{"compound": "cubic antiperovskite Sr3PbO", "method": "WC", "bulk modulus K [GPa]": 47}
{"compound": "rhombohedral MgSnN2 (magnesium tin nitride)", "space_group": "R3m", "method": "MACE-MPA-0 (machine-learned potential)", "bulk modulus K [GPa]": 129}
{"compound": "tetragonal CoCu", "space_group": "P4/nmm", "method": "PET-OMat-S (machine-learned potential)", "bulk modulus K [GPa]": 162}
{"compound": "monoclinic La4AgAlSn2", "space_group": "C2/m", "method": "PET-OMAD-S (machine-learned potential)", "bulk modulus K [GPa]": 61}
{"compound": "trigonal Ga3As2Sb", "space_group": "P3m1", "method": "PBEsol", "bulk modulus K [GPa]": 62}
{"compound": "monoclinic HfVMo2", "space_group": "P2/m", "method": "PBEsol", "bulk modulus K [GPa]": 198}
{"compound": "AlN", "space_group": "Fm-3m", "experimental value": "bulk modulus 295 GPa (powder, diamond anvil cell equation of state)", "method": "WC", "bulk modulus K [GPa]": 259}
{"compound": "orthorhombic CdHg4STe4", "space_group": "Imm2", "method": "MACE-MPA-0+D3(BJ) (machine-learned potential)", "bulk modulus K [GPa]": 40}
{"compound": "LuScTa2O8", "space_group": "P2", "method": "MACE-MPA-0+D3(BJ) (machine-learned potential)", "bulk modulus K [GPa]": 154}
{"compound": "monoclinic ordered Ta1.6Nb0.4C", "space_group": "C2/m", "method": "PET-OMat-S (machine-learned potential)", "bulk modulus K [GPa]": 228}
{"compound": "zinc blende gallium monophosphide", "space_group": "F-43m", "experimental value": "bulk modulus 88.3 GPa", "method": "LDA", "bulk modulus K [GPa]": 90}
{"compound": "rhombohedral Cd4ZnSe4Te", "space_group": "R3m", "method": "PBE", "bulk modulus K [GPa]": 44}
{"compound": "Heusler LiPd2Ge", "space_group": "Fm-3m", "method": "r2SCAN", "bulk modulus K [GPa]": 134}
{"compound": "CdSc2O4", "space_group": "Fd-3m", "system": "on the lattice of CdIn2O4", "method": "SevenNet-0+D3(BJ) (machine-learned potential)", "bulk modulus K [GPa]": 102}
{"compound": "rock-salt PbTe", "space_group": "Fm-3m", "experimental value": "bulk modulus 40.85 GPa (rock salt, single crystal, from stiffness constants)", "method": "vdW-DF-cx", "bulk modulus K [GPa]": 45}
{"compound": "trigonal ordered W0.5Mo0.5N", "space_group": "P3m1", "method": "PET-OMAD-S (machine-learned potential)", "bulk modulus K [GPa]": 357}
{"compound": "tetragonal ZrVN2", "space_group": "P4/mmm", "method": "PBEsol", "bulk modulus K [GPa]": 255}
{"compound": "monoclinic NaScZn4P4", "space_group": "P2/m", "method": "r2SCAN", "bulk modulus K [GPa]": 77}
{"compound": "tetragonal MnFePb4", "space_group": "I422", "method": "MACE-MPA-0 (machine-learned potential)", "bulk modulus K [GPa]": 53}
{"compound": "orthorhombic Pd2Ni5", "space_group": "Immm", "method": "EAM (force field)", "bulk modulus K [GPa]": 152}
{"compound": "trigonal MgCo7O8", "space_group": "P3m1", "method": "rigid-ion Morse (force field)", "remark": "not the ground state", "bulk modulus K [GPa]": 117}
{"compound": "tetragonal Fe3Ni5Zn2", "space_group": "P4/mmm", "method": "PET-OMat-S (machine-learned potential)", "bulk modulus K [GPa]": 161}
{"compound": "tetragonal TiSiO4 (titanium orthosilicate)", "space_group": "I-4", "method": "rigid-ion Morse (force field)", "bulk modulus K [GPa]": 109}
{"compound": "rhombohedral Pd2Co3", "space_group": "R-3m", "method": "EAM (force field)", "bulk modulus K [GPa]": 184}